Simulation summary

Formula	Symmetry	System	Method	Cell volume per atom [Å³ per atom]	expt.
Au$_2$PdSn	C2/m	external pressure of 0.5 GPa	DFT-PBE	19	-
Mg3Zn3STe5	P3m1	-	DFT-r2SCAN	29	-
SeI2	P42/mnm	-	MACE-MPA-0+D3(BJ) (machine-learned potential)	41	-
1T-SnSe$_2$	P-3m1	-	PBE+D3(BJ)	26	volume = 25.64 Å³/atom (diffraction)
RuLaSr2O6	#148	+3% biaxial strain in the (11-20) plane	DFT-PBE	16	-
AlMo	Cmmm	-	DFT-PBEsol	15	-
ordered AlTa$_{0.5}$Nb$_{0.5}$O$_4$	Cm	under uniaxial strain of -1.5% in the [010] direction	SevenNet-l3i5 (machine-learned potential)	12	-
AuZr$_2$	I4/mmm	-	PET-OMAD-S (machine-learned potential)	20	volume = 20.52 Å³/atom (diffraction)
TiVO$_4$	I-4m2	biaxially strained by -1% in the (110) plane	SevenNet-l3i5 (machine-learned potential)	11	-
Ba$_2$FeNbO$_6$	P4/mmm	biaxially strained by +1.5% in the (001) plane	DFT-PBE	14	-
Ba2YPaO6	Fm-3m	at 2.5 GPa	DFT-r2SCAN	17	-
CuPt-ordered GaAlAs2	R3m	+1.5% uniaxial strain along [0001]	DFT (LDA)	23	-
PtPdAu2	P2/m	-0.75% uniaxial strain along [100]	DFT-PBEsol	16	-
cubic RbCs2AsBr6	#225	-	PET-OMat-S (machine-learned potential)	42	-
anatase TiO$_2$	I4$_1$/amd	under uniaxial strain of -2.25% in the [001] direction	PET-OMat-S (machine-learned potential)	12	unstrained TiO2 (I41/amd): volume = 11.37 Å³/atom (298 K, diffraction)
ordered Mg$_{0.5}$Zn$_{0.5}$O	C2	-	rigid-ion Morse (force field)	12	-
Al2O3	R3m	-3% biaxial strain in the (0001) plane	DFT-PBE	9	unstrained Al2O3 (R-3c): volume = 8.47 Å³/atom (300 K, diffraction)
ordered Sc$_{0.5}$Al$_{0.5}$N	Cm	under uniaxial strain of +1.5% in the [001] direction	PET-OMat-S (machine-learned potential)	12	-
SiO$_2$	Fd-3m	under uniaxial strain of -2.4% in the [111] direction	Vashishta (force field)	17	unstrained SiO2 (Fd-3m): volume = 15.04 Å³/atom (diffraction)
c-HfO$_2$	-	-	CHGNet 0.3.0 (machine-learned potential)	11	volume = 11.15 Å³/atom (diffraction)
W3MoFe8	P3m1	-	EAM (force field)	13	-
Hg$_3$Se$_2$Te	P-3m1	-	PET-OMat-S (machine-learned potential)	26	-
ordered Si$_{0.75}$Ge$_{0.25}$O$_2$	Cmmm	-	DFT-PBEsol	8	-
SiGe	R-3m	+3% biaxial strain in the (10-10) plane	DFT-PBE	23	-
rutile SnO$_2$	-	biaxially strained by +1% in the (001) plane	rigid-ion Morse (force field)	12	unstrained SnO2 (P42/mnm): volume = 11.91 Å³/atom (diffraction)
K$_2$P$_4$S$_7$	C2/c	-	PET-OMAD-S (machine-learned potential)	24	-
B1 MgO	-	-	revPBE+D3(BJ)	9	volume = 9.44 Å³/atom (diffraction)
KNaCoO$_2$	Cccm	-	PBE+U	15	-
BaTiTe3	P63/mmc	-2% biaxial strain in the (0001) plane	DFT-PBE	32	-
TaNb$_2$C$_3$	P-6m2	-	DFT-r2SCAN	12	-
tetragonal RuSnSr2O6	#87	-	DFT-PBEsol	13	-
ZnIn2Te4	I-4	at 6 GPa	DFT (LDA)	28	-